First-principles data

r2SCAN+rVV10 run on At1 La1 S1 [R-3m, rhombohedral] finished: computed largest spacing between adjacent energy levels near the Fermi level = 2.534 eV, computed energy gap between occupied and unoccupied states = 2.534 eV
HSE run on ordered Mg0.75Cd0.125Zn0.125O [Cmmm, orthorhombic], Sb_{Mg} center (site 2 of 2), 1-in-12 replacement finished: computed largest spacing between adjacent energy levels near the Fermi level = 1.676 eV, computed energy gap between occupied and unoccupied states = 0.000 eV
HISS run on ferroelectric LiNbO3 [R3c, rhombohedral] finished: computed largest spacing between adjacent energy levels near the Fermi level = 5.900 eV, computed energy gap between occupied and unoccupied states = 5.900 eV; vs measured: band gap = 3.76 eV (powder, diffuse reflectance)
B3LYP run on LaPSe [Pnma] finished: computed largest spacing between adjacent energy levels near the Fermi level = 0.951 eV, computed energy gap between occupied and unoccupied states = 0.951 eV
r²SCAN run on Ca2 Mn1 O6 Sb1 [C2/m, monoclinic], As_{Sb} center, 1-in-4 replacement (remark: not the ground state; doubtful) finished: computed largest spacing between adjacent energy levels near the Fermi level = 0.588 eV, computed energy gap between occupied and unoccupied states = 0.588 eV
vdW-DF3-opt2 run on Pt3TeSe5, Sb substituting for Te in a sheet, 1 in 4 finished: computed largest spacing between adjacent energy levels near the Fermi level = 1.012 eV, computed energy gap between occupied and unoccupied states = 0.000 eV
r2SCAN+rVV10 run on Mg1 Mo1 O6 Sc2 [R3, rhombohedral], neutral O_{i} center, 40-atom simulation cell finished: computed largest spacing between adjacent energy levels near the Fermi level = 1.714 eV, computed energy gap between occupied and unoccupied states = 0.466 eV
GW (G0W0@r2SCAN) run on Br1 H1 Pb1 Se1 [C2/m, monoclinic], I_{Br} center, 1-in-6 replacement finished: computed largest spacing between adjacent energy levels near the Fermi level = 2.543 eV, computed energy gap between occupied and unoccupied states = 2.543 eV
DD-RSH-CAM+SOC run on Cd2 Hg1 S6 Zn3 [Pm, monoclinic], neutral Hg_{i} center, 24-atom simulation cell finished: computed largest spacing between adjacent energy levels near the Fermi level = 1.453 eV, computed energy gap between occupied and unoccupied states = 1.453 eV
DD-r2SCANH run on K2 P1 Rb1 [Fm-3m, cubic] finished: computed largest spacing between adjacent energy levels near the Fermi level = 2.346 eV, computed energy gap between occupied and unoccupied states = 2.346 eV
DD-r2SCANH run on Ba1 Li1 Sb1 [P6_3/mmc, hexagonal], Na_{Li} center, 1-in-8 replacement finished: computed largest spacing between adjacent energy levels near the Fermi level = 1.461 eV, computed energy gap between occupied and unoccupied states = 1.461 eV
GGA-PBEsol run on layered perovskite NaLaTiO4, S_{O} center (5-fold site), 6.25% S doping finished: computed largest spacing between adjacent energy levels near the Fermi level = 2.095 eV, computed energy gap between occupied and unoccupied states = 2.095 eV